Computed values

With PET-MAD-S 1.6 (machine-learned potential), we obtain for tetragonal SrAgZn in P4/nmm, no. 129 a modulus of rigidity (Hill average) of 15.58 GPa, a Young's modulus (Voigt–Reuss–Hill average) of 40.76 GPa, a stiffness matrix element C11 of 56.97 GPa, a stiffness matrix element C12 of 17.78 GPa, a stiffness matrix element C13 of 29.99 GPa and a stiffness matrix element C33 of 49.60 GPa.
With PET-MAD-S 1.6 (machine-learned potential), we obtain for tetragonal Cu₂HgI₄ a lowest Γ-point phonon frequency excluding acoustic modes (imaginary reported as negative) of 39.37 cm^-1.
With r2SCAN, we obtain for orthorhombic Rh₂CuZn₃ in Cmmm, no. 65 a theoretical density of 9.863 g cm⁻³, a mean NN distance of 2.542 Å, a length of lattice vector a of 4.092 Å, a b of 12.32 Å, a lattice constant c of 3.108 Å and a ⟨d⟩ from the Cu site to its 14 NNs of 2.733 Å.
With r2SCAN, we obtain for hexagonal PdAlO₂ in P6₃/mmc, no. 194 a volume of 10.4 A^3/atom.
Calculations on monoclinic Rb₂YScSeS₃ in Pm, no. 6 with SevenNet-0 (machine-learned potential) yield a modulus of rigidity (Hill average) of 22.93 GPa, a Young's modulus (Voigt–Reuss–Hill average) of 58.29 GPa, a highest phonon frequency at q = 0 for the cell used in the calculation of 263.5 cm^-1, an energy of mixing ΔE_mix (reference states: Rb₂YScSe₄ and Rb₂YScS₄, both in space group P2/m) of 1.243 meV/atom, a VRH Poisson's ratio of 0.271 and a longitudinal acoustic velocity (polycrystalline average) of 4.468 km s⁻¹.
With r2SCAN, we obtain for FeAsSiO in P4mm (remark: not the ground state; doubtful: the run may have ended in a false, metastable or unconverged electronic or spin state) a D(E) averaged from about 0.2 eV below to about 0.2 eV above E_F of 0.703 states/eV per atom.
Calculations on orthorhombic Sc₃InY₂N₆ in Pmmm, no. 47 with PBEsol yield a volume of 12.5 A^3/atom.
Calculations on cubic Li₃Tl in Fm3̄m, no. 225 (+1% biaxial strain in the (111) plane) with PET-OMAD-S (machine-learned potential) yield a lowest Γ-point phonon frequency excluding acoustic modes (imaginary reported as negative) of 177.9 cm^-1.
With HSE06, we obtain for rhombohedral Al₄BAs₃Sb₂ in R3m, no. 160 (at 1 GPa) a calculated band gap E_g of 0.00 eV.
With PBEsol, we obtain for orthorhombic ordered Sn₀.₅Ge₀.₂₅Si₀.₂₅ in Pmm2, no. 25 a lowest Γ-point phonon frequency excluding acoustic modes (imaginary reported as negative) of 48.29 cm^-1.
With PET-OMat-S (machine-learned potential), we obtain for trigonal TaV₂SiC₄ in P3m1, no. 156 (at 4.5 GPa) a lowest Γ-point phonon frequency excluding acoustic modes (imaginary reported as negative) of 58.93 cm^-1.
With WC, we obtain for fluorite CdF2 in Fm-3m a volume of 13.1 A^3/atom. Measurements on it find a volume of 13.03 Å³/atom (diffraction).
With PBEsol, we obtain for tetragonal Y₂ScAg in P4mm, no. 99 a stiffness matrix element C13 of 48.57 GPa, a stiffness matrix element C33 of 63.29 GPa, a stiffness matrix element C44 of 38.38 GPa, an intraband plasma frequency ω_p (isotropic average) of 3.230 eV, an in-plane Drude plasma frequency of 3.599 eV and a c-axis Drude plasma frequency of 2.324 eV.
Calculations on β-InSe in P6₃/mmc, no. 194 (+1% uniaxial strain along [11-20], other dimensions held) with r²SCAN+D3(BJ) yield a lowest Γ-point phonon frequency excluding acoustic modes (imaginary reported as negative) of 16.17 cm^-1.
With r²SCAN+D3(BJ), we obtain for Ti3SeO5 in P31m (remark: without LO-TO splitting) a highest Γ-point phonon frequency of 638 cm^-1.
Calculations on trigonal YScCu₂Ga₂ in P3̄m1, no. 164 with PBEsol yield a ΔH_f of -0.56 eV/atom.
With PBEsol+U, we obtain for tetragonal Cu₂GaAlTe₄ in I4̄, no. 82 a m_h* (harmonic average over directions) of 0.206 m₀.
Calculations on ScIrGa2 in Cmcm (+1.5% uniaxial strain along [010]) with r2SCAN yield a length of lattice vector a of 4.192 Å, a b of 9.782 Å, a lattice constant c of 6.547 Å, a theoretical density of 9.318 g cm⁻³, a mean NN distance of 2.602 Å and a shortest Ga–neighbor distance in the first coordination shell of 2.538 Å.
With r²SCAN+SOC, we obtain for NbMoGe2 in Imm2 a calculated band gap E_g of 0.00 eV.
With MACE-MPA-0 (machine-learned potential), we obtain for trigonal ScSnIO₆ in P312, no. 149 a volume of 14.9 A^3/atom.
With r2SCAN, we obtain for tetragonal Co₂Pt₈ZnCd in I4/mmm, no. 139 a volume of 14.7 A^3/atom.
Calculations on Ba2PtAgN in P4/mmm with optB88-vdW yield a volume of 25.8 A^3/atom.
With r²SCAN+SOC, we obtain for orthorhombic SrLuCuSe₃ in Cmcm, no. 63 a ΔH_f of -1.75 eV/atom.
With HSE06, we obtain for tetragonal Mg₂HgO₃ in P4₂/mmc, no. 131 an effective mass of electrons of 0.35 m₀.